formula & symmetry & measured & theory & volume [Å³/atom] \\
\hline
CoIrGaAl & #99 & - & r2SCAN & 12.6 \\
MgPtGa$_6$ & #12 & - & r2SCAN & 18.4 \\
Co$_3$Sn$_5$Ge & #12 & - & r2SCAN & 20.6 \\
Zr$_2$NiPtSn$_2$ & #6 & - & r2SCAN & 20.4 \\
FeRh$_6$Pt & #187 & - & r2SCAN & 13.8 \\
MgHfNi$_2$ & #225 & - & r2SCAN & 14.6 \\
Pd & #139 & Pd (Fm-3m): volume = 14.75 Å³/atom (diffraction) & r2SCAN & 15.0 \\
In$_2$PaBr$_4$Cl$_2$ & #12 & - & r²SCAN+rVV10 & 33.1 \\